Crystal; Space group; Case; Functional; Remark; Result; experimental value
trigonal ZrHf2C2N; #156; -; r2SCAN meta-GGA; -; E_form -1.4 eV atom⁻¹; -
hexagonal ordered W0.5Mo0.5S2; #187; Bi substituting for S (Bi_S) (next to 3 Mo), 1 in every 16 substituted; HSE06+D3(BJ); doubtful: the moment doesn't fit the electron count, so bands are partly filled on this k-mesh; "theoretical maximum bandgap in the neighbourhood of the Fermi energy 0.882 eV; theoretical ε(lowest unoccupied) − ε(highest occupied) 0.000 eV; total magnetization of the cell 0.500 μB; maximum site-projected spin moment 0.109 μB"; undoped W0.5Mo0.5S2 (alloy, P63/mmc): band gap 1.4 eV (photoluminescence at ambient conditions)